{"compound": "SrP2", "space_group": "P21/m", "method": "r²SCAN", "DOS within ~0.4 eV of E_F [states/eV per atom]": 0.199}
{"compound": "ZnCa", "space_group": "Cmcm", "system": "shear strain of +1.2% between the [100] and [010] directions", "method": "r²SCAN", "remark": "doubtful", "average v_F [10⁵ m/s]": 4.942}
{"compound": "Al2NbZr3C2", "space_group": "P3m1", "system": "in the Zr3NbIn2C2 lattice", "method": "WC", "DOS within ~0.2 eV of E_F [states/eV per atom]": 0.393}
{"compound": "Rh2USi2", "space_group": "Fmmm", "system": "biaxial ε_∥ = +1.5%, (110) plane", "method": "GGA-PBEsol", "cell volume per atom [A^3/atom]": 16.1, "expt.": "unstrained Rh2USi2 (I4/mmm): volume = 16.10 Å³/atom (diffraction)"}
{"compound": "CuAgSb2S4", "space_group": "Pmn21", "method": "GGA-PBEsol", "E_form [eV/atom]": -0.25}
{"compound": "In3LaMg4", "space_group": "P4/mmm", "method": "MS1", "DOS within ~0.2 eV of E_F [states/eV per atom]": 0.366}
{"compound": "GaRu3C", "space_group": "Pm-3m", "system": "in the Co3GaC lattice", "method": "MACE-MPA-0 (machine-learned potential)", "VRH shear modulus G [GPa]": 251.6, "Hill Young's modulus E_H [GPa]": 676.6, "elastic stiffness c11 [GPa]": 1193, "elastic stiffness c12 [GPa]": 493.9, "elastic stiffness c44 [GPa]": 201.3, "polycrystalline Poisson's ratio ν (Hill average)": 0.345}
{"compound": "IrC4N2H4Br2", "space_group": "Cmmm", "method": "HSE", "remark": "doubtful: it includes the strain energy of another functional's geometry", "E_form [eV/atom]": -0.07}
{"compound": "ordered Al0.5Ga0.5", "space_group": "R-3m", "system": "biaxial ε_∥ = -0.5%, (0001) plane", "method": "HSE", "calculated band gap E_g [eV]": 0.00}
{"compound": "ZnIr3La4", "space_group": "Pmm2", "system": "+3% uniaxial strain parallel to [100]", "method": "r²SCAN", "lattice parameter along the a axis [Å]": 4.156, "b-axis lattice constant [Å]": 4.396, "c [Å]": 10.91, "calculated density [g/cm3]": 9.976, "nearest-neighbor distance averaged over all atoms [Å]": 2.841, "shortest center-to-vertex distance in the La coordination polyhedron [Å]": 2.814}
{"compound": "Hg2SO4 (mercurous sulfate)", "space_group": "P2/c", "system": "+2.4% (001) biaxial strain, out-of-plane dimension fixed", "method": "r2SCAN+D3(BJ)", "strain energy [meV per atom]": 6.015, "average in-plane stress (tensile positive) [GPa]": 2.719}
{"compound": "GaVS4", "space_group": "Pnc2", "method": "DFT-LDA", "DOS within ~0.4 eV of E_F [states/eV per atom]": 0.455}
{"compound": "Sc2In3YN6", "space_group": "P3m1", "method": "GGA-PBEsol", "elastic stiffness c33 [GPa]": 346.3, "elastic stiffness c44 [GPa]": 89.72, "polycrystalline Poisson's ratio ν (Hill average)": 0.259, "longitudinal sound velocity v_l (polycrystalline) [km/s]": 6.977, "polycrystalline shear wave velocity [km/s]": 3.978, "Debye temperature from elastic constants [K]": 568.9}
{"compound": "Al4NiCo5Ti2", "space_group": "I4/mmm", "system": "+1% uniaxial strain parallel to [001]", "method": "GGA-PBEsol", "DOS within ~0.4 eV of E_F [states/eV per atom]": 0.695, "strain energy [meV per atom]": 0.766, "tension-positive uniaxial stress [GPa]": 1.343}
{"compound": "SnMoV2", "space_group": "Ama2", "system": "biaxial ε_∥ = +0.75%, (010) plane", "method": "BEEF-vdW", "remark": "doubtful: the average over energy may be far from the value at the Fermi level itself, and can even change the other way", "DOS within ~0.2 eV of E_F [states/eV per atom]": 0.657}
{"compound": "PbHgSSe", "space_group": "P2/m", "system": "at p = 6 GPa", "method": "GGA-PBEsol", "calculated density [g/cm3]": 9.606, "nearest-neighbor distance averaged over all atoms [Å]": 2.760, "shortest center-to-vertex distance in the Se coordination polyhedron [Å]": 2.695, "d_max from Se to its first coordination shell [Å]": 2.695}